Simulation summary

As1 Bi1 Ca1 Mn1 (I4/mmm, no. 139), +3% (001) biaxial strain by DFT-PBE => cell volume per atom 25.4 Å³/atom
C1 Hf2 N3 Nb3 Si1 (Imm2, no. 44) by DFT-PBE => formation energy from the elements -0.94 eV atom⁻¹
Co3 Cu2 (P$\bar{3}$m1, no. 164), +3.6% [0001] uniaxial strain, lateral dimensions fixed by DFT-PBEsol => calculated band gap 0.00 eV
CuAlCl4 (P2/m), +2.4% uniaxial strain along [100], other dimensions held by DFT-HSE06 => calculated smallest valence-to-conduction band gap at the same k-point 3.649 eV [experimental value: unstrained CuAlCl4 (P-42c): optical gap = 4.3 eV (powder, diffuse reflectance edge)]
ordered W$_{0.5}$Mo$_{0.5}$N (Pmm2, no. 25), (100) in-plane biaxial strain of -3%, no out-of-plane cell relaxation by DFT-r2SCAN => calculated band gap 0.00 eV
4H-Ag (P63/mmc), +4.5% shear strain between [1-100] and [0001] by DFT-PBE => DOS near E$_F$ (about ±0.2 eV) 0.274 states/eV per atom, Fermi velocity averaged over the Fermi surface 13.15 10⁵ m/s, shear component of the stress tensor 1.028 GPa
Co2 Hf1 Si2 (I4/mmm, no. 139), -2.4% (001) biaxial strain by DFT-PBEsol => DOS near E$_F$ (about ±0.2 eV) 0.427 states/eV per atom, half-trace of the in-plane stress tensor (compression negative) -9.930 GPa
Hf2 Mo1 (P$\bar{3}$m1, no. 164), P = 1 GPa by DFT-PBEsol => DOS near E$_F$ (about ±0.2 eV) 1.132 states/eV per atom
ordered In$_{0.5}$Ga$_{0.5}$P (P3m1, no. 156) by GFN1-xTB (tight binding) (remark: without LO-TO splitting) => top zone-centre optical mode 341 1/cm [experimental value: In0.5Ga0.5P (alloy, F-43m): highest zone-centre phonon = 372 cm⁻¹ (infrared transmission)]
In3Ga2Sb5 (Cm) by PET-MAD-S 1.6+D3(BJ) (machine-learned potential) => Debye temperature Θ$_D$ from the average sound velocity 213.8 K
B2 RuSi, P = 4.5 GPa by DFT-PBE => bulk elastic modulus 277 GPa
O4 Si1 Ti1 (P4$_1$22, no. 91) by DFT-r2SCAN => energy relative to the F$\bar{4}$3m ordering 14.58 meV/atom
tetragonal BiOCl (P4/nmm) by revPBE+D3(BJ) (remark: without LO-TO splitting) => top zone-centre optical mode 487 1/cm
In2 S3 (Cc, no. 9) by DFT-PBEsol => formation energy from the elements -0.56 eV atom⁻¹ [experimental value: In2 S3 (I41/amd): formation enthalpy = -355.6 kJ/mol (298 K)]
ferroelectric LiTaO3 (R3c), started as R3c by revPBE => cell volume per atom 11.2 Å³/atom [experimental value: volume = 10.57 Å³/atom (293 K, diffraction)]
FePtPdNi (Pmmm) by DFT-PBE => magnetic moment 1.18 μB/atom
Ag1 As3 (Pm$\bar{3}$m, no. 221) by DFT-PBE => DOS near E$_F$ (about ±0.2 eV) 0.625 states/eV per atom
ordered Sn$_{0.75}$Ge$_{0.25}$O$_2$ (Cm, no. 8), cell parameters taken from Ti$_3$GeO$_8$ by optB88-vdW => calculated band gap 1.59 eV
Co2 Nb1 Ru1 (Pmm2, no. 25) by DFT-PBEsol => a 3.685 Å, unit cell dimension b 3.685 Å, c-axis length 11.03 Å, density 10.37 g/cm³, mean distance to the closest neighbouring atom 2.576 Å, shortest Nb–X distance (X in the first shell) 2.532 Å
B2 RuAl, -0.5% (111) biaxial strain by PET-MAD-S 1.6 (machine-learned potential) => cell volume per atom 13.1 Å³/atom [experimental value: unstrained RuAl (Pm-3m): volume = 13.39 Å³/atom (diffraction)]
Si1 Ti1 (Cmmm, no. 65), +2% [001] uniaxial strain by SCAN => calculated band gap 0.00 eV [experimental value: unstrained Si1 Ti1 (Pnma): band gap = 0 eV (metallic, no gap)]
Hf1 Se8 Si2 Zr1 (Pmm2, no. 25), P = 7.5 GPa by DFT-PBEsol => a 3.445 Å, unit cell dimension b 5.005 Å, c-axis length 13.96 Å, density 6.607 g/cm³, mean distance to the closest neighbouring atom 2.460 Å, ⟨d⟩ from the Se site to its 2 NNs 2.477 Å
Al2 N1 P1 (R3m, no. 160) by DFT-r2SCAN => lowest Γ-point phonon frequency excluding acoustic modes (imaginary reported as negative) 160.0 1/cm
cubic CsPbBr$_3$, +2% [110] uniaxial strain, lateral dimensions fixed by GW (G0W0@PBE) => calculated smallest valence-to-conduction band gap at the same k-point 2.459 eV